First-principles data

Within r2SCAN+D4, NH$_{4}$Cl in P$\bar{4}$3m is found to have a magnetization M of 0.00 Bohr magnetons per atom.
BiNbO4 in P-1 (temperature: 300) was studied in Boltzmann equation in r2SCAN, where its r²SCAN-calculated mean κ$_{ph}$ at 300 K equals 1.82 W m⁻¹ K⁻¹, its worst-direction phonon thermal conductivity k$_{ph}$ at 300 K (Boltzmann transport, r2SCAN) equals 1.64 W m⁻¹ K⁻¹, its lattice thermal conductivity anisotropy ratio κ$_{max}$/κ$_{min}$ at 300 K (BTE, r2SCAN) equals 1.20, its r2SCAN average phonon linewidth-to-frequency ratio at 300 K equals 4.2 % and its coherence fraction κ$_{C}$/(κ$_{P}$ + κ$_{C}$) at 300 K from r2SCAN BTE calculations equals 33 %.
Within DFT-r2SCAN, Zr$_{2}$Cd$_{5}$S$_{4}$Cl$_{10}$ in P$\bar{3}$m1 is found to have a m$_{e}$* of 0.95 m_0.
Within DFT-r2SCAN, ordered PtGa$_{0.75}$Al$_{0.25}$ in R3 is found to have a theoretical density of 14.28 g/cm3, a formation energy with respect to competing phases of 26 meV per atom, a cohesive energy of 5.14 eV atom⁻¹ and a DOS at the Fermi level of 0.20 per eV per atom.
ordered ZnTe$_{0.25}$S$_{0.75}$ in I$\bar{4}$2m (without spin polarization) was studied in DFT-r2SCAN, where its calculated E$_{g}$^dir equals 2.12 eV.
ZrNI in I$\bar{4}$m2 was studied in derived from perturbation theory for the dielectric response (r2SCAN), where its refractive index for light polarised along the slowest principal axis equals 2.53 and its largest principal value of Z*(Zr) equals 6.99 e.
Within DFT-r2SCAN, HgCd3P2I2 in P21 is found to have a theoretical density of 5.37 g/cm3, a formation energy with respect to competing phases of -6 meV per atom and a cohesive energy of 2.00 eV atom⁻¹.
InKTe$_{2}$ in I4/mcm was studied in DFT-r2SCAN, where its r2SCAN electronic dielectric constant equals 6.87.
GaLiO$_{2}$ in I$\bar{4}$2d was studied in DFT-r2SCAN, where its average volume per atom equals 10.7 Å³ per atom. Measurements on GaLiO2 (Pna21) find a volume of 10.75 Å³/atom (diffraction).
Within phonons alone in PBEsol, at 300 K, Ni$_{2}$BaGe in Pmmn is found to have an electron λ$_{mfp}$(300 K) of 9.5 nm.
Within r2SCAN+rVV10, RuMg$_{3}$Y$_{3}$Cl in P4/nmm is found to have a ΔE$_{f}$ of -0.57 eV atom⁻¹.
Within DFT-r2SCAN, TiTeSe in P-3m1 (substrate: Si(111)) is found to have an in-plane strain for the best simple epitaxial match to the silicon (111) substrate of 4.9 %, a misfit strain for the best symmetry-preserving match to Si(111) of 4.9 %, an epitaxial strain on Si(111) (best simple symmetry-preserving lattice match) of 4.9 % and a smallest commensurate supercell area on Si(111) with at most 2% strain of 154 Å².